NaAlO2 (I-42d, tetragonal) by r2SCAN => mass per unit volume 2.81 g/cm3, formation energy ΔEcp relative to the most competing phases 12 meV per atom, cohesive energy of the solid 5.39 eV per atom [observed: NaAlO2 (β, Pna21): density = 2.693 g/cm³]
Tl2ScInCl6 (Fm-3m) by HSE06 => computed smallest direct band-gap energy Eg,dir 2.83 eV
TaNbO4Cl2 (P21/m), no spin by r2SCAN+rVV10 => mass per unit volume 4.69 g/cm3, cohesive energy of the solid 6.24 eV per atom
NaZr2N3 (Cm) by r2SCAN => volume per atom 12.5 Å3/atom
Na3NbS4 (I-43m, cubic) by an independent-particle absorption spectrum (r2SCAN+D3, shifted to HSE06's gap) => threshold energy hν for an absorption coefficient of 1 per micron 2.66 eV, independent-particle electronic dielectric constant 5.46, spread of the absorption onset energy E_onset between polarisations 0.00 eV, computed absorption onset offset E_onset − Eg 0.00 eV
CsCuCd2Te3 (Ama2, orthorhombic) by r2SCAN, of the electrons alone, at long wavelengths => birefringence magnitude 0.050, n 2.794
BaHf4S8 (R3m, rhombohedral) by r2SCAN => volume per atom 26.8 Å3/atom
Zr3Si2 (P4/mbm, tetragonal) by PBEsol, Reuss's bound at 300 K => PBEsol-calculated K_Reuss at 300 K 136.8 GPa
CaNb2O6 (P-31m, trigonal) by HSE06 => formation energy per atom -2.93 eV per atom [observed: CaNb2O6 (Pbcn): formation enthalpy = -2664 kJ/mol (powder, 298.15 K)]
CsBiTa2O7 (Pmc21) by HSE06 => ε_inf 3.94, lowest optical phonon frequency at Γ 37 1/cm, ω_max(Γ) with LO–TO splitting 961 1/cm
LiCuZrS3 (Cmcm, orthorhombic) by r2SCAN => computed Kane energy at the minimum direct band gap 0.27 eV
LaTh4Ni4 (Immm, orthorhombic), temperature: 300 by PET-OMat, anharmonic (SCPH), on a structure that the potential relaxed and DFT didn't => lowest static mode wavenumber in the superlattice at 300 K from SCPH using a machine-learned force field 8 1/cm, static frequency of the softest cell-doubling mode at 300 K (SCPH, machine-learned potential) 15 1/cm, anharmonicity measure σ^A at 300 K (SCPH, MLIP) 0.29, vibrational contribution to the free energy at 300 K by SCPH with a machine-learned force field (MLFF) -70.9 meV per atom, temperature above which the structure is dynamically stable by SCPH with a machine-learning interatomic potential 0.0 K
YZnGa (P63mc) by phonons alone in r2SCAN, at 300 K => mean free path of conduction electrons at 300 K with the r2SCAN meta-GGA 27.9 nm
CdAlSbTe (Cc, monoclinic) by r2SCAN+rVV10 => formation energy per atom -0.34 eV per atom
GeTe (Cmc21, orthorhombic) by r2SCAN+rVV10 with independent particles and HSE06's gap => independent-particle electronic dielectric constant 43.15, spread of the absorption onset energy E_onset between polarisations 0.25 eV, theoretical maximum solar cell efficiency for a film 30 nm thick 17.0 %, linear absorption coefficient at a wavelength of 589 nm 129.28 per μm [observed: GeTe (R3m): electronic permittivity = 36 (295 K)]
MgS2 (Pa-3) by r2SCAN => formation energy per atom -1.11 eV per atom